Formula & Symmetry & Case & Method & Remark & Result & observed \\
\hline
Zn$_2$BC$_2$ & I4/mmm, No. 139 & - & optB88-vdW & - & ΔE$_f$ 0.6 eV atom⁻¹ & - \\
Be3Zn3S4Te2 & P3m1 & - & PET-OMat-S (machine-learned potential) & - & ΔE$_f$ -0.7 eV atom⁻¹ & - \\
TiMnRhGe & F$\bar{4}$3m, No. 216 & under biaxial strain of -1.6% in the (001) plane & MACE-MPA-0 (machine-learned potential) & without LO-TO splitting & highest optical phonon frequency at Γ 255 1/cm & - \\
Rb2ZnSiTe4 & I-42m & - & GGA-PBEsol & - & hole conductivity effective mass (directional harmonic mean) 0.665 m0; Hill shear modulus 10.65 GPa; Hill-averaged Young's modulus 27.05 GPa; C11 32.44 GPa; C12 12.88 GPa & - \\
Zr$_3$In$_2$Ga & P4/mmm, No. 123 & - & GGA-PBEsol & - & lowest Γ-point phonon frequency excluding acoustic modes (imaginary reported as negative) 77.38 1/cm; basal-plane ρ$_e$-ph at 300 K 14.81 uOhm cm; c-axis electron-phonon resistivity at 300 K 57.60 uOhm cm; electron-phonon coupling constant λ 0.371; electron MFP at 300 K 6.754 nm & - \\
Mo$_2$N & R$\bar{3}$m, No. 166 & - & HSE & - & volume 12 Å³/atom & Mo2N (I41/amd): volume 11.76 Å³/atom (diffraction) \\
WVS3Te & P3m1 & - & HSE06+D3(BJ) & - & ΔE$_f$ -0.8 eV atom⁻¹ & - \\
CsCl & P6$_3$/mmc, No. 194 & - & r²SCAN & - & unit-cell edge length a 4.819 Å; c lattice constant 8.517 Å; theoretical density 3.264 g/cm^3; mean NN distance 3.503 Å; avg. distance from Cl to its 6 NNs 3.503 Å & CsCl (CsCl structure, Pm-3m): density 3.99 g/cm³ (295 K) \\